DFT results

Q: What does GGA-PBEsol give for barium nickel fluoride (Cmc21, No. 36) (remark: of the electrons alone, at long wavelengths)?
A: The refractive index is 1.82 and the birefringence is 0.281.

Q: What does r2SCAN+D3 give for gallium antimonide?
A: The volume is 28.4 Å³/atom.

Q: What does GGA-PBEsol give for LiNiPO4 (Pnma)?
A: The energy of formation is -1.90 eV/atom.

Q: What does RPBE give for L12 Cu3Au (Pm-3m, No. 221)?
A: The lattice constant a is 3.822 Å.
Measurements on it find a = 3.749 Å (AuCu3 I type (L1_2)).

Q: What does r2SCAN+D4 give for CoGa2O4 (Imma) (remark: in its own antiferromagnetic order)?
A: The net moment is 0.00 μB/atom.

Task: estimate the rVV10 result for Ce3Al (P63/mmc).
Answer: longitudinal speed of sound 3.26 km/s, transverse speed of sound 1.76 km/s and Debye temperature 193 K

Task: estimate the GGA-PBEsol result for Rb4Ge(P2S6)2 (C2/c).
Answer: volume 27.4 Å³/atom
In experiments on it, the volume is 27.35 Å³/atom (293 K, diffraction).

Q: What does r2SCAN+D3 give for α-aluminum oxyhydroxide?
A: The isotropic shear modulus is 125 GPa, the isotropic Young's modulus is 298 GPa, the isotropic Poisson's ratio is 0.191, the elastic constant C11 is 357 GPa, the elastic constant C12 is 95.6 GPa and the elastic constant C13 is 76.3 GPa.
In the lab, AlO(OH) (Pnma) shows a shear modulus of 117.2 GPa (by Brillouin spectroscopy, on a single crystal).